DFT results

rhombohedral Sb (space group R-3m) (-0.5% uniaxial strain along [11-20]) was studied in PBEsol, where its cell volume per atom equals 30 Å³/atom. When unstrained Sb (R-3m) is measured, the volume is 30.20 Å³/atom (diffraction).

Within GFN1-xTB (tight binding), Ga2AlP3 (space group P3m1, trigonal) ((0001) in-plane biaxial strain of +1.2%) is found to have a lowest optical phonon frequency at Γ (imaginary shown as negative) of 46.72 cm⁻¹.